Simulation summary

formula  symmetry  case  theory  computed bandgap [eV]  experiment
CaPd2InGa  -  thin (100)-oriented layer, thickness: approx. 9 Å, indexing: ordered cell, substitution: Al for outermost Ga  HSE06  0.0  -
Pb3SnS4  R-3m  -  HSE06  0.5  -
TlCuSe  P4/nmm  two-dimensional (2D) nanosheet, 2-layer stack  rev-vdW-DF2  0.3  TlCuSe (P4/nmm): band gap 0.56 eV (polycrystal, doped, Arrhenius fit of Hall carrier density)
PdNb2Se2S4  C2/m  -  HSE06+D3(BJ)  0.0  -
HfSi6C7  Imm2  -  evGW@r2SCAN  1.6  -
KLi2F3  I4/mmm  -  N12-SX  9.3  -
Sn4PSe3  I4/mmm  -  HISS  0.0  -
Ag2Al  P4/nmm  (110)-oriented surface, 8.1 Å thick layer  HSE06  0.0  -
Zr2CoNiSb2  I-42d  (110)-oriented surface, 4.3 Å thick layer  HSE06  0.0  -
IrCo  Pnma  (001)-oriented surface, 10.3 Å thick layer  HSE06  0.0  -
YScInN3  P4/nmm  -  HISS  2.3  -
Mo2Rh2Pt5  C2/m  (001)-oriented surface, 15.6 Å thick layer  HSE12s  0.0  -